crystal & symmetry & system & experiment & theory & calculated band gap E$_{g}$ [eV] \\
\hline
MnFePd$_{3}$Ni$_{3}$ & Amm2 & - & - & RPBE & 0.00 \\
PtCu$_{4}$ & R$\bar{3}$m & under biaxial strain of +0.5% in the (0001) plane & - & rSCAN & 0.00 \\
MgZnO$_{2}$ & R$\bar{3}$m & (0001) plane strained biaxially by -4.5%, remaining dimensions unchanged & MgZnO2 (alloy, P63mc): band gap = 4.5 eV (film) & PBE0@PBE & 5.84 \\
beta-quartz SiO$_{2}$ & - & under biaxial strain of -1.2% in the (10$\bar{1}$0) plane & unstrained SiO2 (amorphous, fused silica): band gap = 9.0 eV (298 K) & HSE06@PBE & 7.56 \\
Ni$_{4}$MgPb & P$\bar{6}$m2 & at 10 gigapascals & - & SCAN & 0.00 \\
InGaPAs & I2$_{1}$2$_{1}$2$_{1}$ & uniaxial strain ε = -0.5% along [010] & - & HSE06@PBE & 1.12 \\
HgCd$_{3}$S$_{3}$Se & P3m1 & - & - & optB88-vdW & 0.21 \\
AlB$_{3}$N$_{3}$P & Cm & under biaxial strain of +3% in the (001) plane & - & HSE06@PBE & 2.08 \\